DFT results

We ran GGA-PBEsol on BNi₃ (Pnma) (under an applied pressure of 6 GPa) and found that its V/N is 8.9 Å3/atom. Measurements on BNi3 (Pnma) at ambient pressure find a volume of 9.48 Å³/atom (293 K, diffraction).
When LaO₃V (Pnma) ((001) plane strained biaxially by -0.5%) is calculated with SevenNet-0 (machine-learned potential), the V/N is 12.6 Å3/atom. Experimentally, unstrained LaO3V (Pnma) has a volume of 12.11 Å³/atom (diffraction).
We ran GGA-PBEsol on AlIn₅P₂Sb₄ (P3m1) and found that its V/N is 31.0 Å3/atom.
When h-NSc (input structure: wurtzite (B4)) is calculated with GGA-PBEsol, the V/N is 13.2 Å3/atom. As measured, NSc (Fm-3m) has a volume of 10.94 Å³/atom (diffraction).
When As₃GaIn₃P (Pmm2) is calculated with r²SCAN, the V/N is 26.3 Å3/atom.
When ordered Ga₀.₅Al₀.₅Sb (P3m1) is calculated with GGA-PBEsol, the V/N is 28.9 Å3/atom.
We ran Tersoff (force field) on GeSi13 (R3m) (-2% biaxial strain in the (0001) plane) and found that its V/N is 19.6 Å3/atom.
When Ni₅Pd₂ (C2/m) (nonmagnetic calculation) is calculated with AM05, the V/N is 11.6 Å3/atom.
We ran TPSS on YLuO3 (Pm-3m) and found that its V/N is 14.2 Å3/atom.
When ordered K₀.₅Na₀.₅Cl (P-3m1) ((0001) plane strained biaxially by +1.5%) is calculated with PET-OMat-S (machine-learned potential), the V/N is 28.2 Å3/atom.
We ran SevenNet-0 (machine-learned potential) on O₆Pb₂SiTi (P4/mmm) and found that its V/N is 11.6 Å3/atom.
When NaI (Fm-3m) is calculated with MACE-MPA-0 (machine-learned potential), the V/N is 34.9 Å3/atom. As measured, it has a volume of 33.90 Å³/atom (diffraction).